Computed values

tetragonal Ce2IrRh5B2 (space group I4/mmm, No. 139) by DFT-PBEsol => E_form -0.71 eV/atom
hexagonal Nb3MnSi2Sn2 (space group P-6m2, No. 187), on the lattice of Nb3TiSi2Sn2 by HSEsol => magnetic moment per atom 0.33 μ_B/atom
monoclinic Sc2Ge2Te7 (space group C2/m, No. 12) by DFT-r2SCAN => E_form -0.46 eV/atom
In2AlPSb2 (space group F222) by OFR2 => electronic density of states near the Fermi level (within about 0.2 eV) 0.410 states/eV per atom
rhombohedral SrBi2S4 (space group R-3m, No. 166) by HSE06+D3(BJ) => calculated E_g (direct) 1.662 eV
hexagonal SrP (space group P6_3/mmc, No. 194), started as wurtzite by PET-OMAD-S (machine-learned potential) => average volume per atom 35.6 Å3/atom; vs experimental value: SrP (P-62m): volume 28.14 Å³/atom (diffraction)
monoclinic Sr2CdGeN (space group P2_1/m, No. 11), on the lattice of Sr2ZnGeN by PET-OMat-S (machine-learned potential) => Hill shear modulus 20.32 GPa, VRH Young's modulus 54.62 GPa, ν_VRH 0.344, aggregate compressional wave velocity V_P 4.044 km s⁻¹, transverse sound velocity v_t of the polycrystalline aggregate 1.970 km s⁻¹, Debye temperature from elastic constants 229.3 K
monoclinic La2ScAlO6 (space group C2/m, No. 12) by evGW0@r2SCAN => calculated E_g (direct) 5.983 eV
orthorhombic TaVCo6 (space group Pmm2, No. 25) by DFT-PBEsol => average volume per atom 11.1 Å3/atom
orthorhombic Na2HgSnS2Te2 (space group Fmm2, No. 42), +1.5% uniaxial strain along [001] by DFT-r2SCAN => strain energy E_s 0.492 meV atom⁻¹, uniaxial tensile stress (negative in compression) 0.330 GPa
SiSbTe3 (space group P1) by rev-vdW-DF2 => electronic density of states near the Fermi level (within about 0.4 eV) 0.402 states/eV per atom, energy difference ΔE with respect to the Cm arrangement having 33% dissimilar-atom pairs -1.006 meV atom⁻¹
monoclinic S (space group C2/c, No. 15), +0.75% biaxial strain in the (100) plane by rev-vdW-DF2 => harmonic average of the effective mass of holes over crystal directions 1.828 m0, strain energy E_s 0.059 meV atom⁻¹, mean in-plane stress (negative in compression) 0.100 GPa
rhombohedral Cu2NiSn (space group R3m, No. 160), at 7.5 GPa by DFT (LDA) => calculated E_gap 0.00 eV
tetragonal Li2YbYF8 (space group I-4, No. 82) by SevenNet-0 (machine-learned potential) => E_form -3.37 eV/atom
SnAt2 (space group P63mc) by GAM => calculated E_g (direct) 1.065 eV
Au2PbSb (space group P4/mmm) by RPA@r2SCAN => E_form 0.02 eV/atom
HgGaSbSe (space group R3m) by SG4 => calculated E_gap 0.00 eV
trigonal Ba2Li6In (space group P-3m1, No. 164), +3% uniaxial strain along [0001] by DFT-r2SCAN (remark: doubtful: the k-mesh, or the interpolation on it, may be too coarse) => electronic density of states near the Fermi level (within about 0.2 eV) 0.494 states/eV per atom
χ-WCo3 by PBEsol+DMFT => highest long-lived on-site d-electron moment in the paramagnetic (PM) phase 0.217 μ_B, largest instantaneous d-shell magnetic moment 1.454 μ_B, mass enhancement factor 1.494
rhombohedral Mg3Sc2O6 (space group R3m, No. 160) by r2SCAN+rVV10 => calculated E_g (direct) 3.299 eV
Ba2BiTaO6 (space group Amm2) by rSCAN (remark: doubtful) => electron effective mass m* 7.50 m0
SnHg3Se2Te2 (space group Cmm2) by WC (remark: doubtful: it relaxed to a cell whose proportions differ from the given one's by over 8%; without LO-TO splitting) => highest phonon wavenumber at q = 0 (without LO–TO splitting) 177 cm-1
tetragonal Sr3TiFe2O9 (space group P4/mmm, No. 123), +1.6% uniaxial strain along [110] by DFT-r2SCAN => a 3.891 angstrom, unit-cell edge length c 11.53 angstrom, mass per unit volume 5.391 g/cm3, mean distance to the closest neighbouring atom 2.085 angstrom, shortest Ti–neighbor distance in the first coordination shell 1.945 angstrom, maximum first-shell bond length around titanium 1.958 angstrom
tetragonal TaRhCoHg (space group I-4m2, No. 119) by DFT (LDA) => electronic density of states near the Fermi level (within about 0.2 eV) 0.455 states/eV per atom, ⟨v_F⟩ 4.651 10⁵ m/s
orthorhombic Hf2Ti2N (space group Cmmm, No. 65) by PBEsol+SOC => calculated E_gap 0.00 eV
monoclinic SrW2S6 (space group C2/m, No. 12) by DFT-r2SCAN => calculated E_g (direct) 1.042 eV
tetragonal KNbO3 (space group P4mm, No. 99) by DD-RSH-CAM => calculated E_g (direct) 4.804 eV
hexagonal Pt6HfGe4 (space group P-6m2, No. 187) by DFT-r2SCAN => mass per unit volume 15.06 g/cm3, mean distance to the closest neighbouring atom 2.509 angstrom, a 7.558 angstrom, unit-cell edge length c 3.654 angstrom, average Pt-site bond length (first coordination sphere) 2.763 angstrom
Sc2STe2 (space group R-3m) by r2SCAN+rVV10 => a 3.927 angstrom, unit-cell edge length c 29.39 angstrom, mass per unit volume 4.787 g/cm3, mean distance to the closest neighbouring atom 2.786 angstrom, shortest S–neighbor distance in the first coordination shell 2.767 angstrom, maximum first-shell bond length around sulfur 2.767 angstrom
Ni3Sn (space group P63/mmc), +3% uniaxial strain along [11-20] by DFT-PBEsol => calculated E_gap 0.00 eV; vs experimental value: unstrained Ni3Sn (P63/mmc): band gap 0 eV (a metal, no gap)
tetragonal Y2CoNi3Si4 (space group P-4m2, No. 115), +1% biaxial strain in the (100) plane by DFT-r2SCAN => electronic density of states near the Fermi level (within about 0.2 eV) 0.397 states/eV per atom, spin polarization P close to the Fermi level 12.88 %, maximum site-projected spin moment 0.850 μ_B
RuRhCo2Al4 (space group I4/mmm) by BLYP => average volume per atom 13.2 Å3/atom